Computed values

| formula | space group | case | measured | functional | remark | result |
|---|---|---|---|---|---|---|
| Cu4TiMg | F-43m, No. 216 | - | - | r2SCAN | without LO-TO splitting | top optical phonon 340 cm⁻¹ |
| Sn2PtSrSi | I4mm, No. 107 | - | - | PBEsol | - | volume 22.9 Å³ per atom |
| Cs3BrCl2 | Cmcm, No. 63 | - | - | r2SCAN | - | static permittivity 5.5 |
| ordered Cd0.75Zn0.25Te | P3m1, No. 156 | - | - | Stillinger-Weber (force field) | - | shear modulus (Hill average) 20.02 GPa; Young's modulus (Hill average) 52.41 GPa; elastic constant C11 77.22 GPa; elastic constant C12 33.90 GPa; elastic constant C13 28.99 GPa; elastic constant C33 73.56 GPa |
| Ca3N2 | C2/m, No. 12 | - | Ca3N2 (α, anti-bixbyite, Ia-3): band gap = 1.55 eV | HSE06 | - | calculated band gap 2.38 eV |
| BiSO | I4/mmm | - | - | PET-OMAD-S (machine-learned potential) | - | shear modulus (Hill average) 23.61 GPa; Young's modulus (Hill average) 64.02 GPa; elastic constant C11 133.1 GPa; elastic constant C12 80.74 GPa; elastic constant C13 39.20 GPa; elastic constant C33 102.7 GPa |
| Mo2TaZr | Fm-3m, No. 225 | - | - | LDA | - | volume 16.6 Å³ per atom |
| Al2Ga2In3P7 | R3m, No. 160 | - | - | PET-OMat-S (machine-learned potential) | without LO-TO splitting | top optical phonon 442 cm⁻¹ |
| NbTiZr2Ge2 | P-4m2, No. 115 | - | - | HSE06 | doubtful: it includes the strain energy of another functional's geometry | energy of formation -0.84 eV per atom |
| AuBe2 | Fd-3m, No. 227 | cell parameters taken from Be2Cu | - | HISS+SOC | - | density of states within about 0.2 eV of the Fermi level 0.092 states/eV per atom |
| CdBeGeTe4 | I-4, No. 82 | - | - | r²SCAN0 | - | calculated band gap 2.02 eV |
| ScSb2InO6 | R3, No. 146 | - | - | HLE17 | - | mean electron mass 0.86 electron masses |
| SnIn2Hf | I-4m2, No. 119 | - | - | PET-OMat-S (machine-learned potential) | - | energy of formation -0.08 eV per atom |
| NaCuHgSnS4 | I-4 | - | - | HSE06 | - | mean electron mass 0.18 electron masses |
| ordered Hg0.75Zn0.25S0.75Te0.25 | R3m, No. 160 | - | - | TASK | - | mean electron mass 0.09 electron masses |
| Ru2Ga2Ge | P-3m1 | - | - | MACE-MPA-0 (machine-learned potential) | - | lowest optical phonon at the zone centre (negative if imaginary) 96.67 cm⁻¹ |
| Sn3Pb5 | R3m, No. 160 | - | - | r2SCAN | - | volume 39.5 Å³ per atom |
| MgZrTeO6 | P312 | +2% biaxial strain in the (11-20) plane | - | PET-MAD-S 1.6+D3(BJ) (machine-learned potential) | without LO-TO splitting | top optical phonon 672 cm⁻¹ |
| PdGaO2 | P63/mmc | - | - | PBEsol | without LO-TO splitting | top optical phonon 725 cm⁻¹ |
| GaCd2LiS4 | I-42m, No. 121 | +1.5% equibiaxial strain in (001) | - | SCAN | - | calculated band gap 2.43 eV |
| Al6As5Sb | P-4m2, No. 115 | - | - | GFN1-xTB (tight binding) | - | volume 22.3 Å³ per atom |
| ordered In0.4Ga0.4Al0.2N | Imm2, No. 44 | - | - | PET-OMAD-S+D3(BJ) (machine-learned potential) | - | shear modulus (Hill average) 77.04 GPa; Young's modulus (Hill average) 200.1 GPa; Poisson's ratio (Hill average) 0.299; Vickers hardness (empirical estimate) 11.63 GPa; longitudinal speed of sound in a polycrystal 6.574 km/s; transverse speed of sound in a polycrystal 3.523 km/s |
| La3O4Br | P4/mmm | - | - | r2SCAN | without LO-TO splitting | top optical phonon 521 cm⁻¹ |
| Al2Ga2PN3 | Pmm2, No. 25 | - | - | PET-MAD-S 1.6 (machine-learned potential) | - | volume 12.8 Å³ per atom |
| chalcopyrite CdSiP2 | - | uniaxial [110] strain of +1.2% | unstrained CdSiP2 (I-42d): smallest direct gap = 2.71 eV (300 K, reflectance spectra) | LMBJ | - | calculated smallest direct gap 1.988 eV |
| SnFr2Cl4 | I4/mmm, No. 139 | - | - | PBEsol | - | energy of formation -1.61 eV per atom |
| Na2BiOF5 | I4mm | - | - | PBEsol | - | lowest optical phonon at the zone centre (negative if imaginary) -97.13 cm⁻¹; mean electronic relative permittivity 2.233; long-wavelength refractive index (mean over directions) 1.494 |
| MnBaGe | P4/nmm, No. 129 | -1% equibiaxial strain in (100) | - | PET-OMat-S (machine-learned potential) | without LO-TO splitting | top optical phonon 246 cm⁻¹ |
| Sn2Mg2Sr | I4/mmm, No. 139 | uniaxial [110] strain of +2.4% | - | PBEsol | - | calculated band gap 0.00 eV |
| ordered CsCuTe0.75Se0.25 | Cm, No. 8 | uniaxial [100] strain of -3% | - | PBEsol | without LO-TO splitting | top optical phonon 311 cm⁻¹ |
| hcp Co | P63/mmc | +1% uniaxial strain along [1-100] | unstrained Co (P63/mmc): volume = 11.08 Å³/atom (diffraction) | HSE06 | doubtful: the cell isn't fully relaxed | volume 12.1 Å³ per atom |
| LuCaSeS | R3m, No. 160 | - | - | HSE06 | without LO-TO splitting | top optical phonon 280 cm⁻¹ |